Simulation summary

formula	symmetry	case	method	remark	result	expt.
ordered Ba0.5Ca0.5AuAs	C2/m	-	HSE06 hybrid DFT	-	volume 24.8 Å³/atom	-
Ta2Co	I4/mcm	-1% biaxial strain in the (001) plane	DFT (PBEsol)	-	lowest optical phonon at the zone centre (negative if imaginary) 107.0 cm⁻¹	-
Ba2RuInO6	Fm-3m	+1.5% biaxial strain in the (111) plane, other dimensions held	DFT-LDA	not the ground state	magnetic moment 0.30 μB/atom	-
ordered Ta0.5Nb1.5Au3	Amm2	-	r2SCAN meta-GGA	-	mean distance from Ta to its 12 nearest neighbours 2.893 Å	-
Pt2CoNi	C2/m	-	MS0	doubtful: it includes the strain energy of another functional's geometry	formation energy -0.26 eV/atom	-
ordered BeTe0.75Se0.25	Amm2	+1% biaxial strain in the (010) plane	AM05	-	lowest optical phonon at the zone centre (negative if imaginary) 29.51 cm⁻¹	-
Mg2CoZn2Hg	C2/m	-	PET-OMat-S (machine-learned potential)	without LO-TO splitting	highest zone-center phonon 276 cm-1	-
SrAuZn2Ge	I4mm	-	vdW-DF-C09	-	volume 20.1 Å³/atom	-
Ir4In4AlB	C2/m	-	DFT (PBEsol)	-	lowest optical phonon at the zone centre (negative if imaginary) 76.81 cm⁻¹	-
alpha-V2O5	-	+3% uniaxial strain along [010]	MACE-MPA-0 (machine-learned potential)	doubtful: it relaxed to a cell whose proportions differ from the given one's by over 8%	volume 14.3 Å³/atom	unstrained V2O5 (Pmmn): volume 12.91 Å³/atom (diffraction)
AgZn2AlSe4	I-42m	-	r2SCAN meta-GGA	-	density 5.101 g/cm³; mean distance to the nearest neighbour 2.443 Å; lattice constant a 5.812 Å; lattice constant c 11.21 Å; mean distance from the Zn site to its 4 nearest neighbours 2.469 Å	-
Ba2MgS2I2	I4/mmm	-	DFT-LDA	-	theoretical band gap 2.13 eV	-
Au2In2SnSb	R3m	-	HSE03	-	density of states within about 0.2 eV of the Fermi level 0.333 states/eV per atom	-
phase III KNO3	-	+1% biaxial strain in the (10-10) plane	CHGNet 0.3.0 (machine-learned potential)	-	energy relative to the unstrained cell 0.211 meV/atom; mean in-plane stress, positive in tension 0.195 GPa	-
CuGeAsTe	R3m	-	SevenNet-0 (machine-learned potential)	-	bulk modulus 53 GPa	-
Co3NiRu4	Im-3m	on the lattice of Co3NiMn4	MACE-MPA-0 (machine-learned potential)	-	lowest optical phonon at the zone centre (negative if imaginary) -159.5 cm⁻¹	-
ordered Cs0.8K0.2Cl0.2I0.8	Immm	-	HSE06 hybrid DFT	-	density 3.418 g/cm³; mean distance to the nearest neighbour 3.657 Å; lattice constant a 5.227 Å; lattice constant b 7.712 Å; lattice constant c 26.85 Å; mean distance from Cs to its 6 nearest neighbours 3.821 Å	-
MnZn2CoSe4	P-42m	-0.75% uniaxial strain along [001]	r2SCAN meta-GGA	without LO-TO splitting	highest zone-center phonon 255 cm-1	-
ScAlIn	F-43m	-	r²SCAN+rVV10	-	density of states within about 0.2 eV of the Fermi level 0.622 states/eV per atom; mean Fermi velocity 4.571 10⁵ m/s	-
Pt2CuAl	I4/mmm	-	r2SCAN meta-GGA	-	longitudinal speed of sound in a polycrystal 4.757 km/s; transverse speed of sound in a polycrystal 2.369 km/s; elastic Debye temperature 330.2 K	-
NbCr2C2N	Amm2	-	DFT (PBEsol)	-	density of states within about 0.4 eV of the Fermi level 0.371 states/eV per atom	-
Sr2BaBN3	P4/mmm	-	DFT (PBEsol)	without LO-TO splitting	highest zone-center phonon 1651 cm-1	-
ordered AlP0.8As0.2	Imm2	at 4 GPa	PBEsol+D3(BJ)	-	volume 19.6 Å³/atom	-
Ti4NiAg	Cmmm	on the lattice of Ti4PdAg	DFT (PBEsol)	-	density of states within about 0.2 eV of the Fermi level 0.681 states/eV per atom	-